Calculated properties

Formula  Symmetry  Case  Theory  Volume per atom [Å³ per atom]  experimental value
zinc-blende AlSb  -  -2.4% equibiaxial strain in (001)  GGA-PBEsol  28.6  unstrained AlSb (F-43m): volume = 28.86 Å³/atom (diffraction)
Al1 Ca1 Dy1 Ir2  C2, #5  -  GGA-PBEsol  19.7  -
B6PAs3Sb2  P3m1  -  r2SCAN+D4  14.6  -
C1 N5 V6  Amm2, #38  -  PET-MAD-S 1.6 (machine-learned potential)  9.3  -
D022 VAl3  -  uniaxial strain ε = -1.6% along [100]  DFT-LDA  14.0  -
Pt3 Si2 Sr1  P6/mmm, #191  -  PET-MAD-S 1.6 (machine-learned potential)  17.6  -
N2 Zn1  P6/mmm, #191  -  GGA-PBEsol  12.9  -
Au1 Sr2  I4/mmm, #139  -  r2SCAN+SOC  35.8  -
Ge2 Ni2 S1 Te3  R3m, #160  -  N12  21.6  -
Cu1 La1 O3  Ama2, #40  -  HSE06 hybrid DFT  13.8  Cu1 La1 O3 (P4/mmm): volume = 11.59 Å³/atom (diffraction)
Ag2 S3 Sc2 Se1  C2, #5  -2% equibiaxial strain in (001)  PET-OMAD-S (machine-learned potential)  23.7  -
CaO2  C2/c  +3% uniaxial strain along [010]  DFT-LDA  11.9  -
Al2 Ru1 Ti1  F-43m, #216  +1.2% equibiaxial strain in (001)  GGA-PBEsol  14.2  -
Au10 In1 Sn1  C2/m, #12  -  r2SCAN+SOC  18.1  -
Ge1 Rh1 Si2 Sr1  I4mm, #107  -  HSEsol  18.1  -
RbAuO2  Cmcm  -  HSE06 hybrid DFT  22.1  volume = 20.89 Å³/atom (diffraction)
Au1 B2 Ti2  Cmmm, #65  -  r2SCAN+SOC  11.7  -
CuAgCdSnS4  I-4  -  r2SCAN meta-GGA  22.8  -
Ni1 Pt1  R-3m, #166  +0.75% equibiaxial strain in (10-10)  GGA-PBEsol  13.1  -
O1 Zn1  P63mc, #186  -0.5% equibiaxial strain in (11-20)  r2SCAN meta-GGA  11.7  -
Al1 N2 Sc1  P4/mmm, #123  pressure: 2 GPa  GGA-PBEsol  9.8  -
half-Heusler YPdSb  F-43m  -  r2SCAN meta-GGA  23.7  -
Ru2 Si3  I4/mmm, #139  -  DFT-LDA  12.6  Ru2 Si3 (P-4c2): volume = 13.47 Å³/atom (diffraction)
Ga3 Si1 Sr1  I4mm, #107  -  PBEsol+D3(BJ)  19.5  -
Cu3 F2 Se1  Immm, #71  -  DFT-LDA  12.7  -
Al1 In1 Ni2 Pt2 Ti2  P-4m2, #115  uniaxial strain ε = -1% along [001]  OFR2  14.5  -
Be2 Cd1 Te5 Zn2  R3m, #160  -  SevenNet-l3i5 (machine-learned potential)  28.2  -
Bi2 Ge1 Te4  R-3m, #166  -  GFN1-xTB (tight binding)  28.1  volume = 29.61 Å³/atom (diffraction)
Li2 O3 Sn1  Cmmm, #65  uniaxial strain ε = +2.4% along [100]  HSE06 hybrid DFT  10.4  -
Ag1 Ba2 F1 O2  R-3m, #166  -  PET-OMAD-S (machine-learned potential)  22.2  -
Ag2 Ga1 S1 Sc1 Se3  P1, #1  -  GGA-PBEsol  24.5  -
Bi1 F4 Fr2 H2 Rb1  I4/mmm, #139  -  r2SCAN meta-GGA  23.9  -